Crystal  Symmetry  Functional  Bulk modulus [GPa]  measured
cubic cesium lead bromide  Pm-3m  DFT (PBEsol)  22  CsPbBr3 (orthorhombic perovskite, Pnma): bulk modulus = 17.5 GPa (300 K, high-pressure synchrotron powder XRD)